{"compound": "LaFeSi", "space_group": "P4/nmm", "method": "DFT (r2SCAN)", "maximum on-site magnetic moment [μB]": 2.42, "μ0M [T]": 0.00, "absolute spin polarisation at the Fermi level [%]": 0.00, "energy of the lowest non-ferromagnetic order relative to the ferromagnetic state [meV per magnetic atom]": -152}
{"compound": "DyFe₅B₂", "space_group": "Immm", "method": "DFT (r2SCAN)", "remark": "4f moments left out", "maximum on-site magnetic moment [μB]": 2.35, "μ0M [T]": 1.32, "absolute spin polarisation at the Fermi level [%]": 6, "energy of the lowest non-ferromagnetic order relative to the ferromagnetic state [meV per magnetic atom]": 130}
{"compound": "quadruple perovskite TmCu3Mn4O12", "space_group": "Im-3", "method": "DFT (r2SCAN)", "remark": "4f moments left out", "maximum on-site magnetic moment [μB]": 2.70, "μ0M [T]": 0.62, "absolute spin polarisation at the Fermi level [%]": 100, "energy of the lowest non-ferromagnetic order relative to the ferromagnetic state [meV per magnetic atom]": -88}
{"compound": "EuCu", "space_group": "Pnma", "method": "DFT (r2SCAN)", "maximum on-site magnetic moment [μB]": 6.86, "μ0M [T]": 1.73, "absolute spin polarisation at the Fermi level [%]": 28, "energy of the lowest non-ferromagnetic order relative to the ferromagnetic state [meV per magnetic atom]": 20}
{"compound": "Ca7PdF16", "space_group": "R-3m", "method": "PBE0", "remark": "the magnetic order is undecided", "maximum on-site magnetic moment [μB]": 1.52, "μ0M [T]": 0.07, "energy of the lowest non-ferromagnetic order relative to the ferromagnetic state [meV per magnetic atom]": 0.0}
{"compound": "GdYPt", "space_group": "Pnma", "method": "DFT (r2SCAN)", "maximum on-site magnetic moment [μB]": 7.16, "μ0M [T]": 0.00, "absolute spin polarisation at the Fermi level [%]": 0.00, "energy of the lowest non-ferromagnetic order relative to the ferromagnetic state [meV per magnetic atom]": -11}
{"compound": "Sc₅Ge₂Sb₂", "space_group": "Cmce", "method": "DFT (r2SCAN)", "remark": "the magnetic order is undecided", "maximum on-site magnetic moment [μB]": 0.10, "μ0M [T]": 0.04, "absolute spin polarisation at the Fermi level [%]": 30, "energy of the lowest non-ferromagnetic order relative to the ferromagnetic state [meV per magnetic atom]": 0.0}
{"compound": "Ca₇Sn₁₆NbO₃₂", "space_group": "Cm", "method": "r²SCANh", "remark": "the magnetic order is undecided", "maximum on-site magnetic moment [μB]": 1.24, "μ0M [T]": 0.04}
{"compound": "SrCrReO6", "space_group": "P312", "method": "DFT (r2SCAN)", "maximum on-site magnetic moment [μB]": 2.31, "μ0M [T]": 0.00, "energy of the lowest non-ferromagnetic order relative to the ferromagnetic state [meV per magnetic atom]": -1}
{"compound": "Mn7Fe", "space_group": "P4/mmm", "method": "DFT (r2SCAN)", "maximum on-site magnetic moment [μB]": 3.72, "μ0M [T]": 0.54, "absolute spin polarisation at the Fermi level [%]": 15}
{"compound": "Mn₃Co₂", "space_group": "P4₁32", "method": "DFT (r2SCAN)", "maximum on-site magnetic moment [μB]": 3.83, "μ0M [T]": 1.91, "absolute spin polarisation at the Fermi level [%]": 21, "energy of the lowest non-ferromagnetic order relative to the ferromagnetic state [meV per magnetic atom]": -26}
{"compound": "CeSn₃", "space_group": "Pm3̄m", "method": "DFT (r2SCAN)", "remark": "the magnetic order is undecided", "maximum on-site magnetic moment [μB]": 0.94, "μ0M [T]": 0.11, "absolute spin polarisation at the Fermi level [%]": 10, "energy of the lowest non-ferromagnetic order relative to the ferromagnetic state [meV per magnetic atom]": 1}
{"compound": "Pb5Cu2(CO3)(SO4)3(OH)6", "space_group": "Pmn21", "method": "DFT (r2SCAN)", "maximum on-site magnetic moment [μB]": 0.69, "μ0M [T]": 0.00, "energy of the lowest non-ferromagnetic order relative to the ferromagnetic state [meV per magnetic atom]": -6}
{"compound": "TaMn₃", "space_group": "P3m1", "method": "DFT (r2SCAN)", "maximum on-site magnetic moment [μB]": 3.74, "μ0M [T]": 0.00, "absolute spin polarisation at the Fermi level [%]": 0.00}
{"compound": "La₂FeC", "space_group": "Immm", "method": "DFT (r2SCAN)", "maximum on-site magnetic moment [μB]": 2.13, "μ0M [T]": 0.00, "absolute spin polarisation at the Fermi level [%]": 0.00, "energy of the lowest non-ferromagnetic order relative to the ferromagnetic state [meV per magnetic atom]": -224}
{"compound": "GdCoSn2", "space_group": "Cmcm", "method": "DFT (r2SCAN)", "maximum on-site magnetic moment [μB]": 7.12, "μ0M [T]": 0.00, "absolute spin polarisation at the Fermi level [%]": 0.00, "energy of the lowest non-ferromagnetic order relative to the ferromagnetic state [meV per magnetic atom]": -16}
{"compound": "In₁₂V₃ReO₂₈", "space_group": "Imm2", "method": "r²SCANh", "remark": "the magnetic order is undecided", "maximum on-site magnetic moment [μB]": 0.58, "μ0M [T]": 0.04, "energy of the lowest non-ferromagnetic order relative to the ferromagnetic state [meV per magnetic atom]": 11}
{"compound": "SrCuF₄", "space_group": "I4/mcm", "method": "hybrid DFT (HSE06)", "remark": "the magnetic order is undecided", "maximum on-site magnetic moment [μB]": 0.81, "μ0M [T]": 0.00, "energy of the lowest non-ferromagnetic order relative to the ferromagnetic state [meV per magnetic atom]": 0.0}
{"compound": "Ta2Fe3Ge", "space_group": "P63/mmc", "method": "DFT (r2SCAN)", "maximum on-site magnetic moment [μB]": 2.27, "μ0M [T]": 0.00, "absolute spin polarisation at the Fermi level [%]": 0.00, "energy of the lowest non-ferromagnetic order relative to the ferromagnetic state [meV per magnetic atom]": -17}
{"compound": "MnNiAl₂", "space_group": "I4/mmm", "method": "DFT (r2SCAN)", "maximum on-site magnetic moment [μB]": 3.03, "μ0M [T]": 0.00, "absolute spin polarisation at the Fermi level [%]": 0.00, "energy of the lowest non-ferromagnetic order relative to the ferromagnetic state [meV per magnetic atom]": -125, "measured": "Ni0.5Mn0.5Al (alloy, Pm-3m): saturation moment per atom 0.385 μB (4 K, vibrating sample magnetometry)"}
{"compound": "NiSb2O4", "space_group": "P42/mbc", "method": "r²SCAN+U", "maximum on-site magnetic moment [μB]": 1.70, "μ0M [T]": 0.00, "energy of the lowest non-ferromagnetic order relative to the ferromagnetic state [meV per magnetic atom]": -6}
{"compound": "YSc₂Te", "space_group": "Pnma", "method": "DFT (r2SCAN)", "remark": "the magnetic order is undecided", "maximum on-site magnetic moment [μB]": 0.35, "μ0M [T]": 0.02, "absolute spin polarisation at the Fermi level [%]": 2}
{"compound": "Nb₃₆MnSi₂₃", "space_group": "Pmm2", "method": "DFT (r2SCAN)", "maximum on-site magnetic moment [μB]": 2.91, "μ0M [T]": 0.03, "absolute spin polarisation at the Fermi level [%]": 5, "energy of the lowest non-ferromagnetic order relative to the ferromagnetic state [meV per magnetic atom]": 5}
{"compound": "Sr₅Bi₃", "space_group": "P6₃/mcm", "method": "r²SCAN+rVV10", "remark": "the magnetic order is undecided", "maximum on-site magnetic moment [μB]": 0.06, "μ0M [T]": 0.04, "absolute spin polarisation at the Fermi level [%]": 27}